{"compound": "AuAgS", "space_group": "Cmcm", "system": "+1.5% (001) biaxial strain, out-of-plane dimension fixed", "method": "PBE0@PBE", "calculated band gap [eV]": 2.0}
{"compound": "HfN", "space_group": "P6̄m2", "method": "PET-OMAD-S (machine-learned potential)", "volume [Å³/atom]": 12, "observed": "HfN (Fm-3m): volume 11.53 Å³/atom (diffraction)"}
{"compound": "VTiS₂Se₂", "system": "two-dimensional crystal", "method": "DFT (PBEsol)", "remark": "doubtful", "largest spin moment on one atom [μB]": 0.192}
{"compound": "LiRbF₂", "space_group": "C2/c", "system": "uniaxial strain ∥ [100]: -1%", "method": "DFT (PBEsol)", "energy relative to the unstrained cell [meV/atom]": 0.254, "uniaxial stress, positive in tension [GPa]": -0.517}